Simulation summary

Calculations on pyrochlore silver tantalate (+2.4% biaxial strain in the (110) plane) with PBE yield a volume of 15.0 Å³ per atom. Experimentally, unstrained AgTaO3 (R3c) has a volume of 12.10 Å³/atom (diffraction).
With PET-OMAD-S (machine-learned potential), we obtain for Ga7PAs5Sb in R3m (remark: without LO-TO splitting) a highest zone-center phonon frequency of 350 cm⁻¹.
Calculations on YHg in Pm-3m with PET-OMat-S (machine-learned potential) yield a volume of 25.8 Å³ per atom. As measured, it has a volume of 24.96 Å³/atom (diffraction).
With PET-OMat-S (machine-learned potential), we obtain for antifluorite copper(I) telluride (at 6 GPa) a lowest optical phonon at the zone centre (negative if imaginary) of 112.3 cm⁻¹.